Task: estimate the PBE result for γ-indium monoselenide (space group R3m, #160).
Answer: computed band gap 0.8 eV
In experiments on InSe (R3m), the band gap is 1.32 eV (rhombohedral, indirect).

Task: estimate the revTPSS result for rock-salt YS (space group Fm-3m).
Answer: lattice constant a 5.514 Å
When it is measured, a = 5.496 Å (cubic).

Q: What does BLYP give for mercury indium sulfide thiospinel?
A: The formation energy is -0.4 eV per atom.

Task: estimate the G0W0 and the Bethe-Salpeter equation, for the lowest exciton, which may be dark or indirect result for In2BP3O12 (space group P63/m, #176) (single point on the r2SCAN geometry).
Answer: computed optical gap 6.63 eV

Q: What does LDA give for K2Mn(SO4)2·2H2O (space group P-1)?
A: The volume is 11 Å³ per atom.
Measurements on K2Mn(SO4)2·2H2O (P-1) find a volume of 11.94 Å³/atom (diffraction).

Task: estimate the RPBE result for Nb3Br8 (space group R-3m) (remark: it relaxed far from the starting structure).
Answer: formation energy -0.9 eV per atom

Task: estimate the PBE+D3 result for chalcopyrite cadmium tin phosphide.
Answer: electronic permittivity 12.7
Experimentally, it has an electronic permittivity of 10 (chalcopyrite, 300 K, unpolarized, infrared).

Q: What does r2SCAN+rVV10 give for thorium oxytelluride (ThOTe) (space group P4/nmm, #129)?
A: The lattice constant a is 4.129 Å and the lattice constant c is 7.642 Å.
In experiments on ThOTe (P4/nmm), a = 4.118, c = 7.549 Å (PbFCl type).

Task: estimate the LDA result for tetragonal lanthanum oxychloride.
Answer: lattice constant a 4.034 Å and lattice constant c 6.759 Å
In the lab, it shows a = 4.113, c = 6.871 Å (PbFCl type, X-ray diffraction).

Q: What does BLYP give for Ce3Ga3Ge2O10S3 (space group P-62c, #190)?
A: The volume is 17 Å³ per atom.

Q: What does vdW-DF2 give for C14 GdRu2?
A: The lattice constant a is 5.399 Å and the lattice constant c is 9.282 Å.
Experimentally, GdRu2 (P63/mmc) has a = 5.276, c = 8.904 Å (MgZn2 type (C14)).

Task: estimate the revPBE+D3 result for spinel zinc chromite.
Answer: elastic constant C33 247 GPa, elastic constant C44 72.0 GPa and elastic constant C66 72.0 GPa

Task: estimate the r2SCAN-L result for bismuthinite (bismuth(III) sulfide).
Answer: lattice constant a 11.620 Å, lattice constant b 4.007 Å and lattice constant c 11.182 Å
Experimentally, Bi2S3 (Pnma) has a = 11.322 Å (powder X-ray diffraction, on the paper's own axes).

Q: What does revPBE give for barium manganese fluoride (BaMnF4) (space group Cmc21, #36)?
A: The elastic constant C33 is 66.6 GPa, the elastic constant C44 is 11.7 GPa and the elastic constant C66 is 17.1 GPa.

Q: What does PBE give for ε-cobalt monosilicide?
A: The volume is 11 Å³ per atom.

Q: What does PBEsol give for sodium metaborate (NaBO2) (space group R-3c, #167)?
A: The formation energy is -2.3 eV per atom.
As measured, it has a formation enthalpy of -977 kJ/mol (298 K).

Q: What does PBEsol give for SiS2-type beryllium chloride?
A: The formation energy is -1.5 eV per atom.
Experiment gives it a formation enthalpy of -494 kJ/mol (SiS2 type).

Task: estimate the vdW-DF-cx result for CoP3 (space group Im-3).
Answer: formation energy -0.6 eV per atom
In experiments on it, the formation enthalpy is -65 kcal/mol (298 K).

Task: estimate the PBE result for pyrite-type manganese ditelluride.
Answer: formation energy -0.1 eV per atom
As measured, it has a formation enthalpy of -125.6 kJ/mol.

Q: What does r2SCAN give for NiCr2O4 (space group Fd-3m)?
A: The cohesive energy is 5.32 eV per atom.

Task: estimate the RPBE result for EuBiW2O9 (space group Pnma, #62).
Answer: lattice constant a 33.393 Å, lattice constant b 5.795 Å and lattice constant c 4.099 Å
As measured, EuBiW2O9 (Pnma) has a = 32.295, b = 5.652, c = 3.985 Å (293 K, diffraction, on the paper's own axes).

Task: estimate the PBE0 result for hexagonal Pd2Ge.
Answer: formation energy -0.7 eV per atom

Task: estimate the G0W0 and the Wannier-Mott model, for the lowest exciton, which may be dark or indirect result for mercury indium selenide (HgIn2Se4) (space group I-4, #82) (using the r2SCAN-rVV10 relaxed structure) (remark: with the binding by the Wannier–Mott model).
Answer: computed optical gap 1.62 eV
Experiment gives it a band gap of 1.58 eV (experimental column of Table 2).

Q: What does PBE0 give for TlAsSe2 (space group P21/c, #14) (remark: it relaxed far from the starting structure)?
A: The computed band gap is 2.4 eV.